DFT results

- Cu3Sn2V3 (P-6m2): PBE calculated VBM–CBM gap 0.00 eV
- Al2InN3 (P3m1): optB88-vdW calculated VBM–CBM gap 1.25 eV
- B20 RuSi, -0.75% isotropic strain within the (001) plane: rSCAN calculated VBM–CBM gap 0.23 eV [experiment: unstrained RuSi (P213): band gap = 0.31 eV (activated resistivity)]
- MgHgSe2 (R3m), -1.6% biaxial strain in the (0001) plane: HSE06@PBE calculated VBM–CBM gap 1.00 eV
- Cu5O6Zn (P-3m1): PBEsol calculated VBM–CBM gap 0.00 eV
- HfCoSi4 (Amm2): PW91 calculated VBM–CBM gap 0.00 eV
- CdSn5O6 (P4mm): rev-vdW-DF2 calculated VBM–CBM gap 0.23 eV
- LaO6Sc2Y (P-3m1), +1.8% [11-20]/[0001] shear strain: PBEsol calculated VBM–CBM gap 3.25 eV
- O7P2Pb2 (P2_1/c), (001) plane strained biaxially by +4.5%, remaining dimensions unchanged: PBE calculated VBM–CBM gap 3.79 eV
- Ni3PdSi4 (Pm), (100) plane strained biaxially by +2.25%, remaining dimensions unchanged: vdW-DF calculated VBM–CBM gap 0.00 eV
- Pt5Ni3 (Cmm2), +2% biaxial strain in the (100) plane: PBE calculated VBM–CBM gap 0.00 eV
- ordered In0.375Ga0.625N (Pm): PBEsol calculated VBM–CBM gap 0.76 eV